Computed values

formula; space group; system; functional; remark; result; expt.
monoclinic PdCo3Ge4; C2/m, No. 12; -; GGA-PBE; -; average DOS within approximately ±0.2 eV of the Fermi level 0.674 states/eV per atom; -
BiSb3Te6; -; nanosheet; revPBE; -; calculated bandgap 0.82 eV; -
orthorhombic Ni4CoLa; Cmmm, No. 65; -; GGA-PBEsol; -; "density 8.729 g/cm3; mean nearest-neighbour (NN) spacing 2.479 Å; length of lattice vector a 4.988 Å; b 8.420 Å; c lattice constant 3.919 Å; avg. distance from Ni to its 6 NNs 2.431 Å"; -
In2GaN3; Cmc21; (100) surface, 10.4 Å film; GGA-PBEsol; doubtful: it includes the strain energy of another functional's geometry; surface energy γ 1.54 J/m²; -
t-barium tin tetrafluoride; -; neutral F-site vacancy (next to 4 Ba), 24-atom supercell, referenced to the pure elements; vdW-DF-cx; -; ΔEf 5.69 eV; -
frohbergite (iron ditelluride); -; neutral Li at an interstitial site, Te-rich case, periodic cell with 24 atoms; GGA-PBEsol; -; ΔEf 0.28 eV; -
beta-Mn2V2O7; C2/m; neutral V vacancy, 33-atom cell; HSE; not the ground state; "calculated maximum gap around the Fermi energy 2.414 eV; calculated energy separation between the highest filled and lowest empty states 2.414 eV; total spin magnetic moment of the cell 25 Bohr magnetons; largest atomic spin magnetic moment 4.176 Bohr magnetons"; undoped Mn2V2O7 (beta, monoclinic thortveitite-like, C2/m): band gap = 1.75 eV (powder, UV-vis diffuse reflectance)
trigonal MnCrTe2(10-10); P-3m1, No. 164; d_slab = 10.6 Å; GGA-PBE; doubtful: it includes the strain energy of another functional's geometry; surface energy γ 0.45 J/m²; -
rhombohedral ordered Mg0.75Zn0.25O; R-3m, No. 166; neutral O self-interstitial, 32-atom supercell, referenced to the pure elements; PBE+D3(BJ); doubtful: it includes the strain energy of another functional's geometry; ΔEf 2.17 eV; -
Mg2Cd2SeTe3; Pmmm; neutral Se-on-Te antisite (next to 2 Cd and 4 Mg), 32-atom cell, from the pure elements; GGA-PBEsol; -; ΔEf -0.44 eV; -
rhombohedral BiSbSeTe2; R3m, No. 160; nanosheet, 3 layers thick; rev-vdW-DF2; doubtful; CBM depth below vacuum 4.65 eV; -
zinc-blende gallium monophosphide(110); F-43m, No. 216; d_slab = 5.8 Å; PBE+D3(BJ); -; CBM depth below vacuum 4.94 eV; electron affinity = 3.45 eV (single crystal, (110) face, cleaved surface, approximate preliminary value, photoemission)
beta-gallium mononitride(110); -; d_slab = 4.9 Å; GGA-PBEsol; -; surface energy γ 2.02 J/m²; -
Mo2WS6; -; nanosheet; HSEsol; -; calculated bandgap 2.08 eV; -
CuPt-ordered Ga0.5Al0.5As(11-20); R3m, No. 160; d_slab = 18.0 Å; GGA-PBEsol; -; surface energy γ 0.77 J/m²; -
orthorhombic CoFeB(010); Ima2, No. 46; d_slab = 7.5 Å; GGA-PBEsol; -; net magnetization 1.04 μ_B/atom; -
fcc La; Fm-3m; Cd substituting for La, 1 in 27; WC; doubtful: it includes the strain energy of another functional's geometry; energy of substitution -0.54 eV; -
IrCoGeSi; -; (100) film, about 14 Å thick (on the ordered crystal's own axes); GGA-PBE; -; E_vac − EF 4.58 eV; -
FeTiSb; -; (110) thin film, approx. thickness 8 Å, Mn instead of the outermost Ti; DFT-LDA; -; net magnetization 0.39 μ_B/atom; -
rhombohedral ordered MnS0.5Se0.5; R-3m, No. 166; -; GGA-PBEsol; -; largest atomic spin magnetic moment 4.013 Bohr magnetons; -
orthorhombic CrSBr (chromium thiobromide); Pmmn, No. 59; nanosheet, 1 monolayer; DFT-LDA; -; CBM depth below vacuum 5.71 eV; -
LaNi2As2; Cmme; Co substituting for Ni (4-fold site), 1 in 12; MACE-MPA-0 (machine-learned potential); -; energy of substitution 0.35 eV; -
TaNbAsP; P3m1; (11-20) surface, 8.4 Å film; GGA-PBE; -; surface energy γ 2.16 J/m²; -
1T-titanium(IV) telluride; -; nanosheet, 4 layers thick; PBE+D2; -; calculated bandgap 0.00 eV; bulk TiTe2 (P-3m1): band gap = 0 eV (metallic, no gap)